compound & symmetry & case & method & lattice constant a [Å] & lattice constant c [Å] & density [g/cm³] & mean distance to the nearest neighbour [Å] & shortest distance from Sr to its first shell of neighbours [Å] & longest distance from Sr to its first shell of neighbours [Å] & measured \\
\hline
Sr$_3$CrN$_3$ & P6$_3$/m & P = 10 GPa & GGA-PBE & 7.439 & 5.085 & 4.864 & 2.087 & 2.589 & 3.085 & Sr3CrN3 (P63/m) at ambient pressure: a = 7.724, c = 5.249 Å (single crystal, single-crystal X-ray diffraction) \\